Simulation summary

FeRh4ZnSnPb (space group I-4m2)
functional: HSE06
net magnetization: 0.5 Bohr magnetons per atom

HfZr2PtTe8 (space group P3m1), Bi incorporated on the Te sublattice (BiTe) (site 3 of 8), sublattice concentration 1/32
functional: optB86b-vdW
remark: doubtful
density of states within about 0.4 eV of the Fermi energy: 0.309 states/eV per atom

Gd2AgZn(110) slab (space group P4/mmm), film 7.6 angstroms in thickness
functional: HSE06
net magnetization: 3.9 Bohr magnetons per atom

Ta2PdSe6 (space group C2/m), P incorporated on the Se sublattice (PSe) (site 2 of 3), sublattice concentration 1/18
functional: MS0
remark: doubtful: it includes the strain energy of another functional's geometry
substitution energy: 1.5 eV

CaTlTeI (space group R3m)
functional: rVV10
calculated minimum direct band gap: 2.154 eV

BeZn3S4 (space group I-42m)
functional: r2SCAN+rVV10
formation energy: -1.1 eV atom⁻¹

Cs2LiCrBr6(10-10) slab (space group P-3m1), film 12.9 angstroms in thickness
functional: vdW-DF2
calculated band gap Eg: 1.8 eV

tantalum arsenide (TaAs) (space group I41md)
functional: r2SCAN
calculated energy gap between occupied and unoccupied states: 0.000 eV

GeSnSiC3 (space group P1)
functional: PET-OMat-S (machine-learned potential)
V/N: 13 Å3/atom

Fr2AgF6 (space group Fm-3m), neutral Fr vacancy (VFr), 36-atom cell, μi = μi(pure element)
functional: PBEsol
E_form: 5.3 eV

BaLaAlS4 (space group P21/m)
functional: HSE06
calculated largest gap near EF: 2.676 eV
calculated energy gap between occupied and unoccupied states: 2.676 eV

Na6CoSe4 (space group P63mc)
functional: AM05
remark: doubtful
calculated largest gap near EF: 0.310 eV

LiTlSe2(110) slab (space group I-42d), film 8.4 angstroms in thickness
functional: LDA
calculated minimum direct band gap: 1.218 eV

LaPd4ZnAl2 (space group R-3m), In incorporated on the Zn sublattice (InZn), sublattice concentration 1/4
functional: BLYP
density of states within about 0.4 eV of the Fermi energy: 0.466 states/eV per atom

bismuth selenoiodide (BiSeI) (space group P21/m), 2D slab, layer count 2
functional: HSE12
calculated band gap Eg: 2.3 eV
observed: bulk BiSeI (Pnma): band gap = 1.29 eV (powder, diffuse reflectance)

Hf3N (space group R-3c)
functional: PET-OMAD-S (machine-learned potential)
V/N: 17 Å3/atom

CuIn2AsSe2 (space group I-4m2), (100) surface, 4.2 Å film
functional: r2SCAN
average nearest-neighbor distance: 2.483 Å
film thickness measured between the outermost atomic centers: 4.380 Å
minimum atomic pair distance r_min: 2.393 Å

Ru3PtPd2Si3 (space group Pm)
functional: r2SCAN
a: 6.094 Å
length of lattice vector b: 3.771 Å
c-axis length: 6.176 Å

D022 VPt3, Ir incorporated on the vanadium sublattice (Ir(V)), with 20% iridium
functional: LDA+SOC
density of states within about 0.4 eV of the Fermi energy: 0.996 states/eV per atom
total spin magnetic moment of the cell: 0.080 Bohr magnetons
maximum spin magnetic moment on a single atom: 0.023 Bohr magnetons

Ni8Sb (space group I4/mmm)
functional: PBEsol
density of states within about 0.2 eV of the Fermi energy: 1.417 states/eV per atom
spin polarisation near the Fermi level: -41.65 %
maximum spin magnetic moment on a single atom: 0.298 Bohr magnetons

CaPd4P2 (space group P42/mnm)
functional: PBEsol
density of states within about 0.4 eV of the Fermi energy: 0.503 states/eV per atom

LaScPt2Ge2 (space group P-3m1)
functional: r2SCAN
density of states within about 0.2 eV of the Fermi energy: 0.333 states/eV per atom

Ca3Pt2Ga4 (space group C2/m), Al substituting for Pt, 1 in 6
functional: PBEsol
substitution energy: 1.5 eV

Sr2CoPdN (space group P4/mmm)
functional: LDA
density of states within about 0.4 eV of the Fermi energy: 0.497 states/eV per atom